Crystal	Space group	experiment	Theory	Result
GdPdZn	P-62m	-	DFT (PBE)	shear modulus 28.3 GPa; Young's modulus 76 GPa
NaY2CuS4	C2/m	-	DFT (r2SCAN)	volume 22.2 Å³/atom
RhZn	Pm-3m	-	DFT (r2SCAN)	density 10.50 g/cm³; energy above competing phases -41 meV/atom; cohesive energy 3.89 eV/atom; states at Fermi level 0.47 per eV per atom
NaBaTa2O6	P4/mmm	-	DFT (r2SCAN)	formation energy -3.03 eV/atom
NaLi2As	P-3m1	-	r²SCAN+rVV10	magnetic moment 0.00 μB/atom
Na2CrReO6	P21/c	-	r²SCAN+U	density 5.93 g/cm³
NiFeOF3	P-421m	-	r²SCAN+U	largest altermagnetic splitting 0.30 eV; mean altermagnetic splitting 0.058 eV; lead of the best altermagnetic order over the best other 1.3 meV per magnetic atom
NaCl	-	formation enthalpy -411.15 kJ/mol (298.15 K)	hybrid DFT (HSE06)	formation energy -1.94 eV/atom
Fe3O4	Pmma	Fe3O4 (Fd-3m): volume 10.57 Å³/atom (diffraction)	DFT (r2SCAN)	volume 10.6 Å³/atom
CaIrO3-type NaNiF3	-	volume 11.26 Å³/atom (293 K, diffraction)	DFT (r2SCAN)	volume 11.0 Å³/atom
FeSbAs	Pmn21	-	DFT (r2SCAN)	density 7.57 g/cm³; states at Fermi level 0.58 per eV per atom
Bi2Se3	Immm	Bi2Se3 (R-3m): formation enthalpy -33.9 kcal/mol (298 K, vapour pressure)	r²SCAN+rVV10	formation energy -0.36 eV/atom
KLa2NbO6	P-31m	-	DFT (r2SCAN)	formation energy -3.10 eV/atom
BaAlF5	P21/m	BaAlF5 (α, orthorhombic, P212121): density 4.53 g/cm³ (powder)	DFT (r2SCAN)	density 4.39 g/cm³; energy above competing phases 31 meV/atom; cohesive energy 5.47 eV/atom
double perovskite Cs2BiCuCl6	Fm-3m	-	r²SCAN+rVV10	shear modulus 12 GPa; Young's modulus 34 GPa
Fe6Ge2P	P-62m	-	DFT (r2SCAN)	magnetic moment 1.41 μB/atom
RbYS2	R-3m	RbYS2 (R-3m): optical gap 4.04 eV (at room temperature, from photoluminescence excitation spectra, on an Eu-doped single crystal)	DD-r²SCANH with spin-orbit coupling	calculated band gap 4.01 eV
Mn2PdRhTe2	P-4m2	-	DFT (r2SCAN)	largest atomic moment 4.22 μB; magnetisation 0.88 T; size of the spin polarisation at Fermi level 66 %; lead of parallel spins over the best other order 26 meV per magnetic atom
BaSnS3	C2221	-	r²SCAN+rVV10	calculated band gap 2.04 eV
VFe2	I4/mmm	-	DFT (PBE)	volume 12.0 Å³/atom
RbMnFeS3	Ama2	-	DFT (r2SCAN)	magnetic moment 0.00 μB/atom
K4PbO3	P21	-	hybrid DFT (HSE06)	calculated band gap 3.22 eV
SrLuO2F	P-3m1	-	DFT (r2SCAN)	electronic permittivity by r2SCAN 3.36
ThTe2I2	C2/m	-	r²SCAN+rVV10	density 6.14 g/cm³; energy above competing phases -10 meV/atom; cohesive energy 4.04 eV/atom